According to PBE0@PBE, monoclinic ZrO2 [P21/c, No. 14] has a calculated smallest direct gap of 6.386 eV. In the lab, ZrO2 (P21/c) shows a smallest direct gap of 5.3 eV (monoclinic, electron energy loss spectroscopy).
At the DFT-PBEsol level, Al2In4AsSb5 [P3m1, No. 156] shows an energy of formation of -0.07 eV/atom.
According to PBE+D3(BJ), alpha-SnO [P4/nmm] (+2.4% biaxial strain in the (001) plane) (remark: without LO-TO splitting) has a top optical phonon of 409 cm-1.
According to DFT-PBE, Si4Ge3C [P-43m] (-1.5% uniaxial strain along [111]) has a volume of 18.4 Å³/atom.
According to DFT-PBE, Mn4CuMgO8 [F-43m, No. 216] (remark: doubtful) has a density of states within about 0.4 eV of the Fermi level of 0.493 states/eV per atom and a spin polarisation near the Fermi level of -81.47 %.
According to DFT-PBE, orthorhombic tridymite (SiO2) [C2221] (+0.5% uniaxial strain along [100]) has a mean electron mass of 0.56 m_e. Measurements on SiO2 (amorphous) find an electron mass of 0.5 m_e (film, tunnelling effective mass, thermally grown thin oxide, Fowler-Nordheim tunnelling).
According to PBE+D3(BJ), berndtite (SnS2) [P-3m1, No. 164] (+1.6% biaxial strain in the (0001) plane, other dimensions held) (remark: without LO-TO splitting) has a top optical phonon of 324 cm-1. In experiments on unstrained SnS2 (P-3m1), the highest zone-centre phonon is 339 cm⁻¹ (single crystal, room-temperature far-infrared reflectivity).
At the DFT-PBEsol level, ZrWS4 [P-6m2] (remark: doubtful) shows a density of states within about 0.2 eV of the Fermi level of 0.186 states/eV per atom.
At the PBE+D3(BJ) level, SbSeI [Pnma] (+2.4% biaxial strain in the (100) plane) shows a volume of 31.6 Å³/atom. In experiments on unstrained SbSeI (Pnma), the volume is 31.15 Å³/atom (diffraction).
At the PBE+D3(BJ) level, 1T-PtSe2 [P-3m1, No. 164] (+1% biaxial strain in the (0001) plane) shows a strain normal to the (0001) plane of -1.332 %.
At the PBE+D3 level, thortveitite-type In2Ge2O7 [C2/m] (at 6 GPa) (remark: doubtful) shows a hole mass (harmonic mean over directions) of 1.780 m_e.
According to PET-OMat-S (machine-learned potential), hcp Pb [P63/mmc, No. 194] has a volume of 32.4 Å³/atom. In experiments on Pb (P63/mmc), the volume is 29.31 Å³/atom (diffraction).
At the HSE06@PBE level, an atomically thin sheet of YLaGeI2 (remark: doubtful) shows an ionization energy of 4.97 eV.
At the GFN1-xTB (tight binding) level, SiGe [I-4m2] (+3% uniaxial strain along [110]) (remark: without LO-TO splitting) shows a top optical phonon of 425 cm-1. In the lab, Si0.5Ge0.5 (diamond-type random alloy, Fd-3m) shows a highest zone-centre phonon of 490 cm⁻¹ (film, 300 K, Raman scattering).
At the LAK level, CdZr [P4/nmm, No. 129] shows a volume of 23.5 Å³/atom.
According to HSE06@PBE, Sn4Ge4Se7Te [Pm] has a calculated smallest direct gap of 1.087 eV.
At the PET-OMat-S (machine-learned potential) level, Sn8AuPd [C222, No. 21] (+0.75% biaxial strain in the (001) plane) shows a volume of 25.9 Å³/atom.
According to PBE+D3(BJ), CuLi2O2 [Immm, No. 71] has a net moment of 0.20 μB/atom. In experiments on CuLi2O2 (Immm), the saturation moment per atom is 0.198 μB (single crystal, in a saturating field, 1.45 K, pulsed-field magnetization to 60 T).
At the MACE-MPA-0 (machine-learned potential) level, YSc2GaN4 [P4mm] shows an energy of formation of -1.31 eV/atom.
At the DFT-PBE level, HgMgNF [P3m1, No. 156] shows a shear modulus (Hill average) of 21.89 GPa, a Young's modulus (Hill average) of 59.21 GPa, an elastic constant C11 of 88.14 GPa, an elastic constant C12 of 57.96 GPa, an elastic constant C13 of 44.65 GPa and an elastic constant C33 of 136.4 GPa.
According to PBE+D3(BJ), SnMo3S8 [Pmm2, No. 25] has a volume of 18.5 Å³/atom.
According to MACE-MPA-0+D3(BJ) (machine-learned potential), Cu2InGaO4 [P-3m1] (-1.2% biaxial strain in the (0001) plane) has a lowest optical phonon at the zone centre (negative if imaginary) of 39.09 cm⁻¹.
According to DFT (LDA), MnTe [Fm-3m, No. 225] (remark: not the ground state; without LO-TO splitting) has a top optical phonon of 179 cm-1. In experiments on MnTe (F-43m), the highest zone-centre phonon is 190 cm⁻¹ (film, 17 K, Raman scattering).
At the revTPSS level, AlIn4SbPAs5 [Cm, No. 8] shows a volume of 27.7 Å³/atom.